First-principles data

HSE run on Au₃NaTe₄Ti [P4̄3m] finished: lattice constant a = 6.500 Å
HSE run on S₂SeZn₃ [I4̄m2] finished: lattice constant a = 3.902 Å, lattice constant c = 16.54 Å
GGA-PBEsol run on CoFe₃Si₄ [R3], point defect Au_{Fe}, 1/12 substitution finished: lattice constant a = 6.287 Å, lattice constant c = 7.712 Å, mean distance from the doped site to its 13 nearest neighbours = 2.626 Å, change in volume per atom = 2.778 %
r²SCAN run on α-PdTi finished: lattice constant a = 4.571 Å, lattice constant b = 2.778 Å, lattice constant c = 4.875 Å, density = 8.276 g/cm³, mean distance to the nearest neighbour = 2.727 Å, mean distance from Pd to its 12 nearest neighbours = 2.795 Å [observed: a = 4.55 Å (powder, X-ray diffraction, on the paper's own axes)]